## Al2NP (R3m), +1.6% isotropic strain within the (10-10) plane
rev-vdW-DF2 results
volume per atom: 15.5 Å³/atom

## CS2 (Pbcn)
MACE-MPA-0+D3(BJ) (machine-learned potential) results
volume per atom: 25.8 Å³/atom

## ZnHg2SSe2 (Cmc21)
DFT (PBEsol) results
volume per atom: 25.3 Å³/atom

## TiGe2 (Pnma)
r2SCAN meta-GGA results
volume per atom: 16.4 Å³/atom
expt.: TiGe2 (Fddd): volume 15.97 Å³/atom (diffraction)

## CuAl3 (P63/mmc)
PET-MAD-S 1.6 (machine-learned potential) results
volume per atom: 15.4 Å³/atom

## C7H4BrNS (P21), at 3 GPa
r²SCAN+D3(BJ) results
volume per atom: 10.7 Å³/atom

## MgScAl6 (P4/mmm), -1% biaxial strain in the (001) plane
revTPSS results
volume per atom: 16.9 Å³/atom

## FeB (Cmcm), all spins aligned parallel
DFT (PBEsol) results
volume per atom: 7.8 Å³/atom
expt.: FeB (Pnma): volume 8.23 Å³/atom (300 K, diffraction)

## Ga4Al3InAs6Sb2 (Cm), [100] axis strained uniaxially by +2.4%
HSE06 hybrid DFT results
volume per atom: 25.4 Å³/atom

## Pb2TaO4 (I4/mmm)
r2SCAN meta-GGA results
volume per atom: 15.2 Å³/atom

## TiNb2Ru4Al (R-3m), ordered, space group R-3m, 50% unlike pairs
r2SCAN meta-GGA results
volume per atom: 14.8 Å³/atom

## SrCaLa4O8 (Amm2)
SevenNet-l3i5 (machine-learned potential) results
volume per atom: 17.2 Å³/atom